Calculated properties

| compound | symmetry | case | method | remark | result | experimental value |
|---|---|---|---|---|---|---|
| Ga2AlAs3 | Cm | neutral O interstitial, 30-atom cell, from the pure elements | MS2 | doubtful: it includes the strain energy of another functional's geometry | E_form -1.7 eV | - |
| tetragonal niobium monophosphide (NbP) | I41md, #109 | (110) face, film 7.0 angstroms in thickness | DFT (PBEsol) | - | surface energy per unit area 2.5 J/m² | - |
| HfSiO4 | Pmn21 | - | HSE06@PBE | - | theoretical direct band gap 4.880 eV | - |
| monoclinic Bi2InSb3Te9 | Cm, #8 | two-dimensional structure, 1-layer slab | PBE+D3(BJ) | - | enthalpy of formation -0.1 eV per atom | - |
| tetragonal PbVO3 | P4mm, #99 | - | DFT (r2SCAN) | - | DOS near EF (about ±0.4 eV) 0.091 states/eV per atom; spin polarisation in the vicinity of the Fermi level 99.86 %; maximum spin magnetic moment on a single atom 0.712 μ_B | - |
| rhombohedral Li2ZrRh4Bi | R-3m, #166 | Ag_{Rh} (14-fold site), 25% Ag doping | DFT (PBE) | - | unit cell dimension a 4.448 Å; c 23.39 Å; average nearest-neighbor distance at the 14-coordinate dopant site 3.049 Å; relative variation of the volume per atom 6.683 % | - |
| orthorhombic FeCo2O4 | Imma, #74 | Mn_{Co} (4-fold site), 25% Mn doping | WC | - | DOS near EF (about ±0.4 eV) 0.659 states/eV per atom; spin polarisation in the vicinity of the Fermi level -64.16 %; total spin magnetic moment of the cell 10 μ_B; maximum spin magnetic moment on a single atom 3.999 μ_B | - |
| MgCdTe2 | R3m | (11-20) surface, 7.0 Å film | HSE06@PBE | - | VBM depth below vacuum 5.9 eV | - |
| trigonal NiCuAl3 | P3m1, #156 | Pd_{Ni} (site 3 of 3), on 1 of 9 sublattice sites | DFT (PBE) | - | unit cell dimension a 4.115 Å; c 14.86 Å; average nearest-neighbor distance at the 11-coordinate dopant site 2.632 Å; relative variation of the volume per atom 1.050 % | - |
| trigonal Ga6PAs5 | P3m1, #156 | Si_{Ga} (site 3 of 6), on 1 of 18 sublattice sites | DFT (LDA) | - | unit cell dimension a 3.951 Å; c 19.27 Å; average nearest-neighbor distance at the 4-coordinate dopant site 2.349 Å; relative variation of the volume per atom 0.234 % | - |
| rhombohedral Ga2GeSe | R3m, #160 | Zn_{Ga} (next to 3 Ge and 1 Se), on 1 of 32 sublattice sites | r2SCAN+rVV10 | - | DOS near EF (about ±0.4 eV) 0.138 states/eV per atom | - |
| Pt3Ag2 | C2/m | Cd substituting for Ag, 12.5% Cd | DFT (r2SCAN) | - | unit cell dimension a 8.755 Å; unit cell dimension b 4.028 Å; c 6.224 Å; average nearest-neighbor distance at the 12-coordinate dopant site 2.849 Å; relative variation of the volume per atom 0.587 % | - |
| trigonal TiTaAlC | P-3m1, #164 | - | DFT (PBE) | - | enthalpy of formation -0.7 eV per atom | - |
| hexagonal SnSSe | P63mc, #186 | two-dimensional structure, thickness of 2 layers | PET-OMat-S+D3(BJ) (machine-learned potential) | - | energy of cleavage 0.4 J/m² | - |
| Re3Co | - | (10-10)-oriented film, roughly 9 Å in thickness, outermost Re sites occupied by Mo | DFT (LDA) | - | ⟨dNN⟩ 2.576 Å; thickness between the outermost atoms 7.476 Å; first-neighbor distance from a substitutional site to the film's host atoms 2.544 Å | - |
| tetragonal FePtNi6 | P4/mmm, #123 | V_{Fe}^{×}, supercell size: 32 atoms, reference: pure elements | SevenNet-0 (machine-learned potential) | - | E_form 1.3 eV | - |
| Ta3Ge5Si | C2 | (001) surface, 6.8 Å film | PET-OMAD-S (machine-learned potential) | - | surface energy per unit area 1.7 J/m² | - |
| scheelite-type lead(II) tungstate(001) slab | I41/a, #88 | film 8.9 angstroms in thickness | DFT (PBEsol) | - | VBM depth below vacuum 7.0 eV | - |
| Bi2Te2S | R-3m | sheet, 1 layer | DFT (LDA) | - | theoretical direct band gap 1.137 eV | bulk Bi2Te2S (R-3m): band gap 0.22 eV (polycrystal, from the Seebeck coefficient against temperature) |
| orthorhombic ordered Cd0.5Mg0.5BrI | Pmm2, #25 | S_{I} (next to 2 Cd), on 1 of 8 sublattice sites | DFT (LDA) | doubtful: the moment doesn't fit the electron count, so bands are partly filled on this k-mesh | total spin magnetic moment of the cell 0.539 μ_B; maximum spin magnetic moment on a single atom 0.502 μ_B | - |
| rhombohedral gallium germanium telluride (GaGeTe) | R-3m, #166 | two-dimensional structure, 1-layer slab | PBE+D3(BJ) | - | electron affinity (EA) 4.1 eV | - |
| trigonal PbGe3(11-20) slab | P3m1, #156 | film 4.2 angstroms in thickness | DFT (r2SCAN) | - | electron affinity (EA) 4.3 eV | - |
| monoclinic Pt3Ni5Si8 | Pm, #6 | V_{Si}^{×} (site 1 of 8), supercell size: 32 atoms, reference: pure elements | MACE-MPA-0 (machine-learned potential) | - | E_form 1.4 eV | - |
| orthorhombic ScNbN2O | Cmmm, #65 | - | MACE-MPA-0+D3(BJ) (machine-learned potential) | - | enthalpy of formation -1.8 eV per atom | - |
| δ-AuSn | - | - | PET-MAD-S 1.6 (machine-learned potential) | - | V/N 23 Å^3/atom | volume 22.35 Å³/atom (diffraction) |
| L12 ScIr3(111) slab | - | film 9.0 angstroms in thickness | DFT (r2SCAN) | - | DOS near EF (about ±0.2 eV) 0.931 states/eV per atom | - |
| W2ReS6 | Cm | sheet, 1 layer | PBE+D3(BJ) | - | energy of cleavage 0.6 J/m² | - |
| phi-AgIn2 | I4/mcm | (101) surface, 8.9 Å film | PW91 | doubtful | DOS near EF (about ±0.2 eV) 0.353 states/eV per atom | - |
| trigonal Si2CGe | P3m1, #156 | Bi_{Ge}, on 1 of 9 sublattice sites | DFT (r2SCAN) | doubtful: it includes the strain energy of another functional's geometry | energy of substitution 3.1 eV | - |
| tetragonal HfSnO4(110) slab | I41md, #109 | film 4.8 angstroms in thickness | DFT (PBEsol) | - | surface energy per unit area 1.3 J/m² | - |
| hexagonal ordered W0.5Mo0.5STe | P-6m2, #187 | V_{S}^{×}, 24 atoms per supercell | DFT (LDA) | doubtful: the moment doesn't fit the electron count, so bands are partly filled on this k-mesh | total spin magnetic moment of the cell 0.560 μ_B; maximum spin magnetic moment on a single atom 0.152 μ_B | - |
| rhombohedral boron monophosphide (BP) | R-3m, #166 | (11-20) face, film 4.8 angstroms in thickness | DFT (PBE) | - | electron work function 5.4 eV | - |